When the (11-20) surface of Sc2TeS (space group P63/mmc) (3.8 Å film) is calculated with MACE-MPA-0 (machine-learned potential), the specific surface energy is 0.6 J/m2.
When a 2D sheet of Bi₂SSe₂ (space group R3m, no. 160) (1 layer) is calculated with LDA, the me* is 0.11 m₀.
We ran r²SCAN on the (101) surface of SrGaAlSe4 (space group P4/nbm) (12.0 Å film) and found that its EA is 3.7 eV.
We ran EV93 on Pb₈SeS₅Te₂ (space group Fmm2, no. 42) (remark: doubtful) and found that its reciprocal of the direction-averaged inverse hole effective mass is 0.202 m₀.
When neutral C_Si (4-fold site) in GeSi₄C₄Sn (space group Cm, no. 8) (30-atom cell, from the pure elements) is calculated with r2SCAN+D3(BJ), the formation enthalpy is 4.2 eV.
When a (010)-oriented surface of CsHgBrI₂ (space group P2₁/m, no. 11) (16.8 Å film) is calculated with v2-sregTM, the ionisation energy is 6.1 eV.
When Cd_Co in CsCl-type CoSi (space group Pm3̄m, no. 221) (1 in 16) is calculated with BEEF-vdW, the DOS near EF (about ±0.4 eV) is 0.663 states/eV per atom, the DOS spin polarization near EF is -34.96 %, the M_tot per cell is 6.737 μ_B and the max. atomic spin moment ms is 0.641 μ_B.
When the (001) surface of ZrAuAl2 (space group Cmcm) (13.4 Å film) is calculated with r2SCAN+SOC (remark: doubtful: it includes the strain energy of another functional's geometry), the specific surface energy is 1.7 J/m2.
When Sr2CdAs2 (space group Cmc21) is calculated with r²SCAN, the a is 4.461 Å, the lattice constant b is 16.96 Å and the lattice parameter c is 7.665 Å. In experiments on it, a = 4.446, b = 16.904, c = 7.588 Å (150 K, diffraction, on the paper's own axes).
We ran SevenNet-l3i5 (machine-learned potential) on Cs₂ZnCl₂F₃ (space group Cmmm, no. 65) and found that its Hill shear modulus is 9.40 GPa, its E_VRH is 24.56 GPa, its highest Gamma-point phonon wavenumber of the calculated cell is 451.0 cm^-1, its Poisson's ratio from the Hill-averaged bulk and shear moduli is 0.307, its longitudinal acoustic velocity (polycrystalline average) is 2.948 km s⁻¹ and its isotropic aggregate VS is 1.556 km s⁻¹.
When Zn₂SnGeW₂O₁₂ (space group P3̄, no. 147) is calculated with r²SCAN, the volume per atom is 11 Å^3/atom.
We ran HSE06 on MnTiF6 (space group Fm-3m) and found that its enthalpy of formation is -3.4 eV/atom.
When a (110)-oriented surface of Sc₂Zr₂O₇ (space group C2/m, no. 12) (10.6 Å film) is calculated with r²SCAN (remark: doubtful: the reference from which the result counts may be unsound), the specific surface energy is 0.9 J/m2.
When a (100)-oriented surface of Ta₂PtPd₄ (space group C2/m, no. 12) (8.9 Å film) is calculated with r²SCAN, the specific surface energy is 2.2 J/m2.
When GaBN₂ (space group P4̄m2, no. 115) is calculated with HSE06, the calculated band gap is 4.4 eV.
We ran PBEsol on Ge3SSeTe (space group Cm) (remark: doubtful: the gap is so narrow that the bands may be inverted) and found that its reciprocal of the direction-averaged inverse hole effective mass is 0.069 m₀.
We ran PBEsol on a (010)-oriented surface of ZrCuSn (space group Pnma, no. 62) (8.6 Å film) and found that its calculated band gap is 0.0 eV.
When the (100) surface of Ca2In3 (space group Fdd2) (5.4 Å film) is calculated with HSE06, the workfunction is 3.4 eV.
When a 2D sheet of P (space group P3̄m1, no. 164) (1 layer) is calculated with HSEsol, the calculated Eg^dir is 2.964 eV. Experiment gives P (black phosphorus, Cmce) an optical gap of 1.73 eV (monolayer, optical absorption).
When Nb2NiSi2 (space group C2/m) is calculated with r2SCAN+rVV10, the volume per atom is 14 Å^3/atom.
When Ag_Pd (site 1 of 5) in MgVPd₁₄ (space group P4/mmm, no. 123) (1 in 28) is calculated with MS0, the DOS near EF (about ±0.4 eV) is 1.068 states/eV per atom, the DOS spin polarization near EF is 18.82 % and the max. atomic spin moment ms is 1.528 μ_B.
When neutral Va_Cr in YMnCrSi₂ (space group I4̄m2, no. 119) (25-atom cell) is calculated with PBEsol+DMFT, the maximum dynamically screened moment of a d shell in the paramagnetic state is 2.770 μ_B and the maximum instantaneous local moment of a d shell is 3.133 μ_B.
When a (110)-oriented surface of HfTiTaPd (space group P4mm, no. 99) (4.6 Å film) is calculated with r2SCAN+SOC (remark: doubtful: it includes the strain energy of another functional's geometry), the specific surface energy is 2.0 J/m2.
We ran Stillinger-Weber (force field) on Zn₃STe₂ (space group Imm2, no. 44) and found that its bulk modulus is 84 GPa.